First-principles data

Compound	Space group	System	experiment	Method	Remark	Volume [Å³/atom]
cubic TiBi	Pm-3m	-	-	SCAN	-	21.1
Y2Co6Al3B	P-6m2	-1% uniaxial strain along [0001]	-	MACE-MPA-0 (machine-learned potential)	-	13.9
monoclinic Co2Cu5Ni5	C2/m	(001) plane strained biaxially by -0.75%	-	PBEsol	-	10.7
tetragonal Y2TiIr3	P4/mmm	-	-	LAK	-	18.8
monoclinic Ca2BiTaO6	C2/m	-	-	PBEsol	-	13.8
tetragonal Ba2RuCdN	P4/mmm	-	-	SevenNet-0 (machine-learned potential)	-	28.6
hexagonal CuNi4In	P-6m2	-	-	PBEsol	-	12.2
tetragonal Hf4CoP	P4/mcc	uniaxial strain ε = -2.25% along [001]	-	r²SCAN	-	17.5
trigonal RbAgSiCl6	P312	at a pressure of 4 GPa	-	r²SCAN	-	24.7
tetragonal Cd4SSe2Te	P-4m2	uniaxial strain ε = +0.5% along [001]	-	PET-OMAD-S+D3(BJ) (machine-learned potential)	-	27.7
cubic AlYAg2	Fm-3m	-	-	OFR2	-	19.2
rhombohedral PdSe	R-3m	-	PdSe (P42/mbc): volume = 19.50 Å³/atom (153 K, diffraction)	vdW-DF3-opt2	-	19.4
chalcopyrite AuInS2	-	-	-	r²SCAN	-	24.1
Ga5Al3As8	Cm	at 8 GPa	-	LDA	-	20.4
rhombohedral Ti3VCrN5	R3m	(0001) plane strained biaxially by +1%	-	r²SCAN	doubtful	9.4
chalcopyrite CdGeAs2	-	-	-	AM05	-	25.3